Simulation summary

| crystal | space group | system | method | remark | result | observed |
|---|---|---|---|---|---|---|
| yttrium arsenide | Fm-3m, cubic | using the YSb cell parameters | LDA | - | calculated band gap 0.00 eV | - |
| TiTaIr<sub>4</sub> | F-43m, cubic | - | GGA-PBE | - | energy of formation -0.29 eV/atom | - |
| AlB<sub>3</sub>Sb<sub>4</sub> | P-6m2, hexagonal | - | PBE+D3(BJ) | doubtful | density of states within about 0.2 eV of the Fermi level 0.086 states/eV per atom | - |
| β-mercury sulfide | F-43m, cubic | - | HSE | - | calculated smallest direct gap 0.433 eV | HgS (F-43m): optical gap 0.54 eV (film, absorption edge from transmission and reflection) |
| RePtSb | F-43m | - | LDA | doubtful | lowest optical phonon at the zone centre (negative if imaginary) 95.68 cm⁻¹ | - |
| hexagonal Li3Sb | P63/mmc | - | GGA-PBEsol | - | static permittivity 12.3 | - |
| lanthanum iodide | P6<sub>3</sub>/m, hexagonal | - | PBE0 | - | calculated band gap 3.83 eV | LaI3 (Cmcm): band gap 3.3 eV |
| CdPbSSe | R3m, rhombohedral | - | revPBE | doubtful: it includes the strain energy of another functional's geometry | energy of formation -0.54 eV/atom | - |
| Al<sub>4</sub>TeSe<sub>2</sub>S | - | two-dimensional structure, biaxially strained in plane by +1.5% | GGA-PBE | doubtful | ionization energy 5.67 eV | - |
| CuAu<sub>3</sub> | Pm-3m, cubic | - | GGA-PBE | doubtful | density of states within about 0.2 eV of the Fermi level 0.267 states/eV per atom; mean Fermi velocity 9.017 10⁵ m/s | - |
| W<sub>3</sub>Co<sub>3</sub>SnGeSi<sub>2</sub> | Pm, monoclinic | - | PET-OMat-S (machine-learned potential) | without LO-TO splitting | top optical phonon 498 cm-1 | - |
| GeSiO<sub>4</sub> | C2, monoclinic | (001) biaxial strain, ε<sub>∥</sub> = -3.6%, ε<sub>⊥</sub> = 0 | HSE06@PBE | - | calculated band gap 6.12 eV | - |
| GeSnO<sub>4</sub> | Cmmm, orthorhombic | - | SCAN | - | calculated band gap 1.53 eV | - |
| rocksalt strontium oxide | - | - | HSE06@PBE | - | calculated band gap 5.02 eV | band gap 5.7 eV |
| Si<sub>5</sub>GeN<sub>8</sub> | Cc, monoclinic | applied [001]–[010] shear of +6.75% | PET-OMAD-S (machine-learned potential) | - | energy relative to the unstrained cell 17.53 meV/atom; shear stress 7.722 GPa | - |
| Sr2RuSnO6 | P4/mmm | - | LDA | - | density of states within about 0.2 eV of the Fermi level 0.399 states/eV per atom | - |
| Au<sub>5</sub>Cu<sub>3</sub>Sn<sub>8</sub> | P2/m, monoclinic | - | vdW-DF2 | - | energy of formation 0.03 eV/atom | - |
| TiPTe<sub>3</sub> | R-3, rhombohedral | - | PBE+D3(BJ) | - | energy of formation -0.25 eV/atom | - |
| WMo<sub>2</sub>VSe<sub>8</sub> | P-6m2, hexagonal | - | r2SCAN+rVV10 | - | net moment 0.08 μB/atom | - |
| NaLiSn<sub>4</sub>O<sub>6</sub> | P-3m1, trigonal | using the NaLiNi<sub>4</sub>O<sub>6</sub> cell parameters | GGA-PBE | - | mean distance to the nearest neighbour 2.007 Å; mean distance from the Sn site to its 6 nearest neighbours 2.203 Å | - |
| Sn<sub>3</sub>SeTe<sub>2</sub> | C2/m, monoclinic | -0.8% uniaxial deformation along [010] | mBJ | doubtful: the gap is so narrow that the bands may be crossed or inverted | calculated smallest direct gap 0.092 eV | - |
| AuSbSn<sub>2</sub> | P-3m1, trigonal | - | GGA-PBE | - | volume 27.4 Å³/atom | - |
| Bi<sub>2</sub>Sb<sub>4</sub>Te<sub>9</sub> | - | two-dimensional structure, biaxially strained in plane by +2% | PET-MAD-S 1.6+D3(BJ) (machine-learned potential) | - | energy relative to the unstrained cell 5.012 meV/atom; mean in-plane stress, positive in tension 1.242 N/m | - |
| Ba<sub>2</sub>BiNbO<sub>6</sub> | P4/mmm, tetragonal | - | GGA-PBEsol | - | energy of formation -2.43 eV/atom | - |
| LuPd3 | Pm-3m | - | PET-MAD-S 1.6 (machine-learned potential) | - | volume 16.6 Å³/atom | volume 16.35 Å³/atom (diffraction) |
| PtTe2 | P-3m1 | +3% uniaxial strain along [0001], other dimensions held | LDA+SOC | - | density of states within about 0.2 eV of the Fermi level 0.467 states/eV per atom; mean Fermi velocity 5.114 10⁵ m/s | - |
| Ta<sub>2</sub>N<sub>2</sub>PI | Pc, monoclinic | - | SevenNet-0 (machine-learned potential) | doubtful: it includes the strain energy of another functional's geometry | energy of formation -0.63 eV/atom | - |
| KHg2 | Imma | +1.2% uniaxial strain along [100] | GGA-PBE | - | volume 34.6 Å³/atom | unstrained KHg2 (Imma): volume 30.55 Å³/atom (diffraction) |
| InGa2ScN4 | P3m1 | - | r²SCAN | - | mean electronic relative permittivity 6.113 | - |
| Yb<sub>2</sub>SO | P4/mmm, tetragonal | +1% (001) biaxial strain | r²SCAN | - | volume 18.0 Å³/atom | - |
| BaMnSb<sub>2</sub> | I4/mmm, tetragonal | -2.4% (100) biaxial strain | CHGNet 0.3.0 (machine-learned potential) | - | energy relative to the unstrained cell 4.477 meV/atom; mean in-plane stress, positive in tension -0.979 GPa | - |
| CsRbHfF<sub>6</sub> | P3m1, trigonal | - | PBE0 | - | calculated smallest direct gap 10.31 eV | - |